{"formula": "Rb2PuO2Cl4", "sg": "C2/m", "case": "+2.4% biaxial strain parallel to (001)", "xc": "r²SCAN", "largest spin moment on one atom [μB]": 1.621, "energy relative to the unstrained cell [meV/atom]": 2.298, "mean in-plane stress, positive in tension [GPa]": 0.534}
{"formula": "TaMo2Se6", "sg": "Cm", "case": "-2.4% biaxial strain parallel to (001), zero out-of-plane strain", "xc": "OFR2", "calculated band gap [eV]": 0.00}
{"formula": "marcasite FeTe2", "sg": "Pnnm", "xc": "MACE-MPA-0 (machine-learned potential)", "remark": "without LO-TO splitting", "highest zone-center phonon frequency [cm⁻¹]": 253}
{"formula": "CuGaOSe", "sg": "P3m1", "case": "10 GPa", "xc": "GGA-PBEsol", "volume [Å³ per atom]": 15.0}
{"formula": "Sr3MoS6", "sg": "C2/m", "xc": "SevenNet-0 (machine-learned potential)", "remark": "doubtful: it relaxed to a cell whose proportions differ from the given one's by over 8%", "lowest optical phonon at the zone centre (negative if imaginary) [cm⁻¹]": 19.54}
{"formula": "Ba2Sr2Se3Te", "sg": "Pmmm", "case": "-1% biaxial strain in the (001) plane", "xc": "GGA-PBEsol", "hole mass (harmonic mean over directions) [m_e]": 0.376, "energy relative to the unstrained cell [meV/atom]": 1.965, "mean in-plane stress, positive in tension [GPa]": -0.801}
{"formula": "CdZn2O3", "sg": "I-4m2", "xc": "GW (G₀W₀@PBE)", "calculated smallest direct gap [eV]": 0.899}
{"formula": "WMoSSe3", "sg": "P2_1/m", "case": "1.5 GPa", "xc": "r2SCAN+D3(BJ)", "longest distance from Mo to its first shell of neighbours [Å]": 2.529, "change in volume [%]": -2.963}
{"formula": "C10H6S2", "sg": "P-1", "case": "at 1 GPa", "xc": "r2SCAN+D3(BJ)", "remark": "without LO-TO splitting", "highest zone-center phonon frequency [cm⁻¹]": 3260}
{"formula": "Ga2TeSe", "sg": "P3m1", "xc": "sX-LDA", "mean electron effective mass [electron masses]": 0.12}
{"formula": "PdGe", "sg": "P6_3/mmc", "xc": "PET-OMAD-S (machine-learned potential)", "bulk modulus [GPa]": 134}
{"formula": "Zn2AlPN4", "sg": "I-4", "xc": "RS-DDH", "calculated smallest direct gap [eV]": 5.255}
{"formula": "WMo2S2Se4", "sg": "Cm", "xc": "PET-OMAD-S+D3(BJ) (machine-learned potential)", "lowest optical phonon at the zone centre (negative if imaginary) [cm⁻¹]": 98.02}
{"formula": "AgCuIn2Bi4", "sg": "P3m1", "xc": "r²SCAN", "volume [Å³ per atom]": 27.5}
{"formula": "K3Ag3As2", "sg": "R-3m", "xc": "GGA-PBEsol", "volume [Å³ per atom]": 26.9, "measured": "volume = 27.64 Å³/atom (diffraction)"}
{"formula": "Ti2Ni3Si4", "sg": "P-3m1", "xc": "OFR2", "formation energy [eV per atom]": -0.41}